Computed values

formula; space group; system; theory; result; lab value
Rb2CeCl6; Fm-3m; -; HSE06; theoretical smallest direct gap 3.33 eV; -
chalcopyrite copper iron sulfide; -; -; HSE06; theoretical smallest direct gap 1.70 eV; CuFeS2 (I-42d): smallest direct gap 0.76 eV (film, spectroscopic ellipsometry)
lead indium niobate; Amm2; -; HSE06; "theoretical smallest direct gap 4.02 eV; ρ 8.18 g/cm^3"; -
dibromine monoxide; I4_1/amd; -; HSE06; theoretical smallest direct gap 1.73 eV; -
ZrO(OH)2·6H2O; Pm; no spin; r²SCAN+rVV10; theoretical smallest direct gap 4.58 eV; -
LiMgSb; P6_3mc; -; r²SCAN; "theoretical smallest direct gap 2.02 eV; theoretical E_gap with SO coupling 1.36 eV"; -
LiZnSiPN4; I-4; -; HSE06; theoretical smallest direct gap 5.22 eV; -
lithium metavanadate; C2/m; -; HSE06; theoretical smallest direct gap 4.17 eV; LiVO3 (C2/c): band gap 3.1 eV (powder, 295 K, diffuse reflectance)
LiNbWO6; R3; -; HSE06; "theoretical smallest direct gap 4.46 eV; ρ 5.95 g/cm^3; E_hull (compound itself excluded from the hull) 32 meV atom⁻¹"; -
ZnGeN2; P-4m2; -; HSE06; "theoretical smallest direct gap 2.51 eV; ρ 6.11 g/cm^3"; ZnGeN2 (orthorhombic, Pna21): band gap 3.3 eV (direct)
ScOCl; Pmmn; -; HSE06; theoretical smallest direct gap 6.00 eV; -
Li4Ta2O5; Pmma; -; HSE06; theoretical smallest direct gap 1.72 eV; -